Task: estimate the r²SCAN+rVV10 result for S substituting for Br in WOBr2I2 (C2/m) (1 in 10).
Answer: electronic density of states near the Fermi level (within about 0.4 eV) 0.274 states/eV per atom

Task: estimate the HISS result for the (001) ZrNiGe surface (Pnma) (3.6 Å slab).
Answer: E_vac − EF 3.44 eV

Task: estimate the HSE03 result for a neutral Pd vacancy defect (v_Pd) (site 2 of 5) in ScPd14Ag (P4/mmm) (simulation box of 32 atoms).
Answer: electronic density of states near the Fermi level (within about 0.4 eV) 0.874 states/eV per atom

Q: What does DFT-r2SCAN give for the (10-10) CsIBr2 surface (R-3m) (14.8 Å slab)?
A: The ionisation energy is 6.09 eV.

Q: What does DFT-r2SCAN give for a neutral Hf vacancy defect (v_Hf) (site 1 of 2) in Hf3ZrNb2N6 (P-6m2) (48 atoms per supercell, pure elements as reference)?
A: The defect formation energy is 2.32 eV.

Q: What does DFT-PBEsol give for Ga2GeSe (I-42d) (remark: doubtful)?
A: The directionally averaged hole effective mass (harmonic mean) is 0.063 m0.

Task: estimate the DFT-r2SCAN result for In incorporated on the Pb sublattice (In_Pb) in BaPbTi2O6 (Amm2) (on 1 of 4 sublattice sites).
Answer: total spin magnetic moment of the cell 1 μ_B and maximum site-projected spin moment 0.248 μ_B

Task: estimate the PET-OMat-S (machine-learned potential) result for In2Al3P4Sb (Cm).
Answer: atomic volume 24.5 A^3/atom

Task: estimate the DFT-HSE06 result for P incorporated on the Te sublattice (P_Te) in Cu4TiTe4 (I-42m) (on 1 of 16 sublattice sites) (remark: doubtful: it includes the strain energy of another functional's geometry).
Answer: substitution energy E_sub 1.15 eV

Q: What does DFT-r2SCAN give for ZnCdSnGeAs4 (P1) (remark: doubtful: the gap is so narrow that the bands may be inverted)?
A: The me* is 0.02 m0.

Task: estimate the DD-PBE0 result for a neutral Al vacancy (4-fold site) in Mg2Al3GaO8 (Cm) (56-atom cell).
Answer: theoretical widest DOS gap near the Fermi level EF 4.020 eV, theoretical E_gap (HOMO-LUMO) 3.071 eV, total spin magnetic moment of the cell 3 μ_B and maximum site-projected spin moment 0.730 μ_B

In experiments on undoped BaZrO3 (Pm-3m), the band gap is 5.02 eV (powder, diffuse reflectance).
Task: estimate the DFT-HSE06 result for Hf incorporated on the Zr sublattice (Hf_Zr) in BaZrO3 (I4/mcm) (on 1 of 8 sublattice sites).
Answer: theoretical widest DOS gap near the Fermi level EF 4.746 eV and theoretical E_gap (HOMO-LUMO) 4.746 eV

Task: estimate the TM result for Sn3PtS8 (R-3m).
Answer: directionally averaged hole effective mass (harmonic mean) 1.136 m0

Task: estimate the DFT-PBEsol result for neutral Bi on the Mo site (Bi_Mo) in MoBiF6 (R-3) (simulation box of 32 atoms).
Answer: theoretical widest DOS gap near the Fermi level EF 1.312 eV and theoretical E_gap (HOMO-LUMO) 1.312 eV

Q: What does r²SCAN+SOC give for Sn incorporated on the Ga sublattice (Sn_Ga) in BaAu2GaGe (Cmme) (on 1 of 6 sublattice sites)?
A: The electronic density of states near the Fermi level (within about 0.4 eV) is 0.449 states/eV per atom.

Task: estimate the DFT-r2SCAN result for GdGa2 (P6/mmm).
Answer: electronic density of states near the Fermi level (within about 0.2 eV) 0.353 states/eV per atom, ⟨vF⟩ 6.487 10⁵ m/s, spin polarization near the Fermi level -6.69 % and maximum site-projected spin moment 7.206 μ_B

Q: What does DFT-r2SCAN give for ZrMoSi (Pnma)?
A: The enthalpy of formation is -0.77 eV atom⁻¹.

Task: estimate the DFT-HSE06 result for the (010) Sc3GaN4 surface (C2/m) (4.7 Å slab).
Answer: mean distance to the closest neighbouring atom 2.005 angstrom, extent of the slab's atomic coordinates along the surface normal 3.074 angstrom and minimum distance between any two atoms 1.850 angstrom

Q: What does r²SCAN+D3(BJ)-ATM give for Cu substituting for Zn in Hg3Zn2Te5 (F222) (1 in 6)?
A: The theoretical widest DOS gap near the Fermi level EF is 0.202 eV and the theoretical E_gap (HOMO-LUMO) is 0.000 eV.

Task: estimate the PET-OMat-S (machine-learned potential) result for neutral interstitial N (N_i) in YAg2Si2 (I4/mmm) (25 atoms per supercell, pure elements as reference).
Answer: defect formation energy 0.34 eV

In experiments on undoped Sr3Ti2O7 (I4/mmm), the band gap is 3.14 eV (powder, UV-visible diffuse reflectance).
Task: estimate the DFT-HSE06 result for In incorporated on the Sr sublattice (In_Sr) (12-fold site) in n = 2 Ruddlesden–Popper Sr3Ti2O7 (on 1 of 6 sublattice sites).
Answer: theoretical widest DOS gap near the Fermi level EF 1.753 eV and theoretical E_gap (HOMO-LUMO) 0.000 eV

Task: estimate the B1WC result for Ba2Ca2SbBiS (I4mm).
Answer: theoretical energy band gap 1.23 eV

Task: estimate the v2-sregTM result for the (110) surface of CuAsO4 (I41md) (9.0 Å film).
Answer: electron affinity χ 7.45 eV

Q: What does DFT-PBEsol give for the (110) Mg4Pd5Au surface (P4/mmm) (4.5 Å slab) (remark: doubtful)?
A: The electronic density of states near the Fermi level (within about 0.2 eV) is 0.297 states/eV per atom.

Q: What does DFT-r2SCAN give for CoNi5 (Cmmm)?
A: The electronic density of states near the Fermi level (within about 0.4 eV) is 1.059 states/eV per atom, the spin polarization near the Fermi level is -75.20 % and the maximum site-projected spin moment is 1.986 μ_B.

Task: estimate the DFT-HSE06 result for Si incorporated on the Zn sublattice (Si_Zn) in wolframite-type ZnMoO4 (on 1 of 4 sublattice sites).
Answer: cell parameter a 4.644 angstrom, cell length b 5.884 angstrom, lattice parameter c 4.822 angstrom, average distance from the dopant site to its 6 nearest neighbors 2.030 angstrom and relative change in mean atomic volume -0.172 %

Task: estimate the DFT-r2SCAN result for the (11-20) surface of NaLuSe2 (R-3m) (4.0 Å film).
Answer: surface energy 0.61 J/m2

Task: estimate the DFT (LDA) result for the (001) Au2Ag3In2 surface (C2/m) (13.1 Å slab) (remark: doubtful).
Answer: electronic density of states near the Fermi level (within about 0.2 eV) 0.388 states/eV per atom

Q: What does DFT-HSE06 give for neutral Te on the Cd site (Te_Cd) (next to 1 Se and 3 Te) in Mg2Cd2Se3Te (R3m) (simulation box of 32 atoms)?
A: The theoretical widest DOS gap near the Fermi level EF is 1.238 eV and the theoretical E_gap (HOMO-LUMO) is 1.238 eV.

Task: estimate the DFT-PBEsol result for Ag3PSe4 (Pmn2_1).
Answer: atomic volume 23.3 A^3/atom

Task: estimate the DFT-HSE06 result for I substituting for Te in Y4As3Te (P63/mmc) (1 in 6) (remark: doubtful: it includes the strain energy of another functional's geometry).
Answer: substitution energy E_sub 1.24 eV

Task: estimate the DFT-HSE06 result for the (11-20) SrZn2P2 surface (P-3m1) (4.0 Å slab).
Answer: electron affinity χ 2.32 eV